{"formula": "Ca2NNiPt", "sg": "P4/mmm, #123", "xc": "DFT (PBEsol)", "remark": "without LO-TO splitting", "highest Γ-point phonon frequency [cm⁻¹]": 893}
{"formula": "KInO2", "sg": "P63/mmc", "case": "+1% biaxial strain in the (11-20) plane", "xc": "N12", "remark": "without LO-TO splitting", "highest Γ-point phonon frequency [cm⁻¹]": 497}
{"formula": "LiO4PZn", "sg": "I-4, #82", "xc": "DFT (PBEsol)", "E_f [eV per atom]": -2.20}
{"formula": "Al3As2GaP2", "sg": "Pmm2, #25", "xc": "RS-DDH", "theoretical Eg^dir [eV]": 2.171}
{"formula": "ScAuPtZn", "sg": "F-43m", "xc": "DFT (PBEsol)", "bulk modulus [GPa]": 146}
{"formula": "BrC3N", "sg": "P2_1/m, #11", "xc": "r2SCAN+D3(BJ)", "remark": "doubtful: it relaxed to a cell whose proportions differ from the given one's by over 8%", "theoretical Eg^dir [eV]": 3.875}
{"formula": "IrSi2", "sg": "I4/mcm, #140", "xc": "HSE06 hybrid DFT", "lowest zone-centre optic mode frequency (negative when imaginary) [cm⁻¹]": 91.48}
{"formula": "Ti5VAl2C4", "sg": "P3m1", "xc": "DFT (PBEsol)", "E_f [eV per atom]": -0.81}
{"formula": "AlCu2InS4", "sg": "I-42m, #121", "case": "-1.5% uniaxial strain along [001]", "xc": "HSE06 hybrid DFT", "theoretical Eg^dir [eV]": 1.772, "ΔE vs. the undeformed cell [meV atom⁻¹]": 0.754, "stress along the uniaxial loading direction (positive for tension) [GPa]": -0.798}
{"formula": "CsKZnO2", "sg": "I4mm", "xc": "HSE06 hybrid DFT", "theoretical bandgap [eV]": 3.28}
{"formula": "In3Ru2Ta3", "sg": "P-62m, #189", "xc": "HSE06 hybrid DFT", "theoretical bandgap [eV]": 0.00}
{"formula": "CaPbSe2", "sg": "P4/mmm, #123", "xc": "rSCAN", "E_f [eV per atom]": -1.48}
{"formula": "CsNa2Bi", "sg": "Pmmn", "case": "at 1.5 GPa", "xc": "HSE06 hybrid DFT", "remark": "doubtful: the result may have an error that comes from the set-up or the analysis; without LO-TO splitting", "highest Γ-point phonon frequency [cm⁻¹]": 135}
{"formula": "TaNbW2", "sg": "P2/m", "xc": "SG4", "E_f [eV per atom]": -0.06}
{"formula": "LiNbO2", "sg": "P63/mmc", "case": "-1% uniaxial strain along [11-20]", "xc": "r2SCAN meta-GGA", "V/N [A^3/atom]": 9.5, "experimental value": "unstrained LiNbO2 (P63/mmc): volume = 9.66 Å³/atom (diffraction)"}
{"formula": "NTi2", "sg": "P-3m1, #164", "case": "+2.4% shear strain between [11-20] and [1-100]", "xc": "r2SCAN+rVV10", "density of states N(E) averaged over approximately EF ± 0.2 eV [states/eV per atom]": 0.935, "mean magnitude of the group velocity on the Fermi surface [10⁵ m/s]": 2.366, "ΔE vs. the undeformed cell [meV atom⁻¹]": 3.487, "shear component of the stress tensor [GPa]": 3.851}
{"formula": "SrCaS2", "sg": "R-3m", "xc": "DFT (PBEsol)", "elastic stiffness constant C13 [GPa]": 37.46, "elastic stiffness constant C33 [GPa]": 97.33, "elastic stiffness constant C44 [GPa]": 46.04, "Poisson's ratio (Voigt–Reuss–Hill average)": 0.230, "longitudinal sound velocity vl (polycrystalline) [km/s]": 5.734, "transverse sound velocity vt of the polycrystalline aggregate [km/s]": 3.394}
{"formula": "CMo", "sg": "Cmcm, #63", "case": "at 8 GPa", "xc": "LDA (VWN)", "density of states N(E) averaged over approximately EF ± 0.2 eV [states/eV per atom]": 0.485, "mean magnitude of the group velocity on the Fermi surface [10⁵ m/s]": 5.917}
{"formula": "S2Se2SnTi", "sg": "P1, #1", "xc": "vdW-DF-cx", "density of states N(E) averaged over approximately EF ± 0.4 eV [states/eV per atom]": 0.290}
{"formula": "Ge3Pb2Si", "sg": "Cm, #8", "case": "at 6 GPa", "xc": "r2SCAN meta-GGA", "V/N [A^3/atom]": 25.3}
{"formula": "HfSeSi", "sg": "P4/nmm, #129", "xc": "PET-OMAD-S (machine-learned potential)", "E_f [eV per atom]": -1.09}
{"formula": "Li4Sb2Sr", "sg": "R-3m, #166", "xc": "r2SCANh", "theoretical Eg^dir [eV]": 2.384}
{"formula": "GeMoSi", "sg": "F222, #22", "xc": "r2SCAN meta-GGA", "E_f [eV per atom]": -0.15}
{"formula": "ScAuGe", "sg": "F-43m", "case": "+1.6% uniaxial strain along [111]", "xc": "DFT-LDA", "V/N [A^3/atom]": 19.4, "experimental value": "unstrained ScAuGe (P63mc): volume = 18.34 Å³/atom (diffraction)"}